Simulation summary

Formula & Space group & Case & Method & Remark & Result & experiment \\
\hline
TiAg2In & F-43m & - & DFT-PBEsol & - & mean atomic volume 17.5 Å^3/atom & - \\
MgIn2SeS3 & P1 & - & SevenNet-0 (machine-learned potential) & - & mean atomic volume 27.1 Å^3/atom & - \\
Si-III & - & under biaxial strain of +1% in the (111) plane, other dimensions fixed & DFT-PBEsol & - & energy difference ΔE with respect to the unstrained lattice 2.422 meV atom⁻¹; average in-plane normal stress (+ tensile, − compressive) 2.124 GPa & - \\
2H-SiC & P63mc & started as wurtzite & DFT-r2SCAN & without LO-TO splitting & highest Γ-point phonon frequency 848 1/cm & SiC (3C (zinc blende), F-43m): highest zone-centre phonon = 797.5 cm⁻¹ (292 K, FTIR reflectance) \\
HfZr2Ta3Mn6 & Cmmm & - & DFT-PBEsol & doubtful: it relaxed to a cell whose proportions differ from the given one's by over 8% & ΔE_f -0.18 eV per atom & - \\
Ag4LaY & F-43m & - & DFT-PBEsol & without LO-TO splitting & highest Γ-point phonon frequency 199 1/cm & - \\
Ba3Ga3Ge2SbO14 & P321 & - & MACE-MPA-0 (machine-learned potential) & - & bulk modulus B 88 GPa & - \\
CaGeN & P4/nmm & - & MACE-MPA-0 (machine-learned potential) & without LO-TO splitting & highest Γ-point phonon frequency 742 1/cm & - \\
Ba2O5I & C2 & - & DFT-r2SCAN & - & lowest ω_opt(Γ) (< 0 if imaginary) 75.28 1/cm & - \\
VTe2 & P-6m2 & (0001) plane strained biaxially by -1% & r2SCAN+rVV10 & - & maximum site-projected spin moment 1.239 μ_B; energy difference ΔE with respect to the unstrained lattice 2.176 meV atom⁻¹; average in-plane normal stress (+ tensile, − compressive) -1.314 GPa & - \\
Sr2PdLiN & P4/mmm & - & DFT-PBEsol & - & C33 88.57 GPa; C44 21.42 GPa; Poisson's ratio ν_H in the Hill approximation 0.247; polycrystalline longitudinal elastic wave velocity v_l 4.376 km s⁻¹; transverse sound velocity v_t of the polycrystalline aggregate 2.538 km s⁻¹; Debye temperature from elastic wave velocities 304.7 K & - \\
Ga3BP4 & P-4m2 & (001) plane strained biaxially by +1.5% & DFT-r2SCAN & - & mean atomic volume 18.3 Å^3/atom & - \\